* orthorhombic ZrHfO$_{4}$ (space group Pnc2, No. 30): DFT-PBEsol density 7.593 g/cm³, mean distance to the nearest neighbour 2.034 Å, lattice constant a 5.198 Å, lattice constant b 4.934 Å, lattice constant c 5.691 Å, mean distance from the Hf site to its 4 nearest neighbours 2.045 Å
* hexagonal antiperovskite NaBa$_{3}$N, -3% biaxial strain in the (10-10) plane: DFT (LDA) density of states within about 0.2 eV of the Fermi level 0.630 states/eV per atom, energy relative to the unstrained cell 6.331 meV/atom, mean in-plane stress, positive in tension -0.998 GPa
* K2Mn2O3 (space group P21/c), -2.25% biaxial strain in the (100) plane, other dimensions held: DFT (LDA) largest spin moment on one atom 4.688 μB
* WMoAl10 (space group P312), +2% biaxial strain in the (0001) plane, other dimensions held: DFT-PBEsol mean distance to the nearest neighbour 2.757 Å, shortest distance from W to its first shell of neighbours 2.755 Å, longest distance from W to its first shell of neighbours 2.875 Å
* rhombohedral ScSbSeTe$_{2}$ (space group R3m, No. 160): PBE+D3(BJ) lowest optical phonon at the zone centre (negative if imaginary) 46.24 cm⁻¹
* rock-salt CsCl (space group Fm$\bar{3}$m, No. 225), -2% uniaxial strain along [110]: revPBE+D3 calculated band gap 5.01 eV; vs measured: unstrained CsCl (Pm-3m): band gap = 8.3 eV
* Ga (space group Cmce), -1.2% biaxial strain in the (001) plane: DFT-PBEsol lowest optical phonon at the zone centre (negative if imaginary) 81.11 cm⁻¹
* monoclinic NiSnTa$_{2}$O$_{8}$ (space group C2/m, No. 12): PET-OMat-S (machine-learned potential) volume 14.2 Å³/atom
* tetragonal Ge$_{2}$SeTe (space group P4/mmm, No. 123): DFT (LDA) lowest optical phonon at the zone centre (negative if imaginary) -110.2 cm⁻¹
* orthorhombic SnSi$_{2}$O$_{6}$ (space group C222, No. 21), at 10 GPa: PBE0@PBE calculated smallest direct gap 5.658 eV
* tetragonal BaNiHfO$_{4}$ (space group I4mm, No. 107): PET-OMat-S (machine-learned potential) lowest optical phonon at the zone centre (negative if imaginary) -36.49 cm⁻¹
* tetragonal Ba$_{2}$HfPbO$_{6}$ (space group P4/mmm, No. 123), -2.4% uniaxial strain along [001]: DFT-PBE energy relative to the unstrained cell 6.524 meV/atom, uniaxial stress, positive in tension -5.765 GPa
* cubic In$_{2}$Hf$_{2}$O$_{7}$ (space group Fd$\bar{3}$m, No. 227), at 6 GPa: DFT-PBEsol (remark: doubtful: the gap is so narrow that the bands may be inverted) hole mass (harmonic mean over directions) 1.237 m_e
* hexagonal Ag$_{2}$AlBC$_{2}$ (space group P$\bar{6}$m2, No. 187): rev-vdW-DF2 calculated band gap 0.00 eV
* VSeTe, ultrathin sheet, +3% uniaxial strain along a shortest lattice vector, other dimensions held: DFT-PBEsol (remark: doubtful: the gap is so narrow that the bands may be inverted) mean electron mass 0.47 m_e
* tetragonal Sr$_{2}$AlTaO$_{6}$ (space group P4/mmm, No. 123): DFT-PBEsol volume 12.0 Å³/atom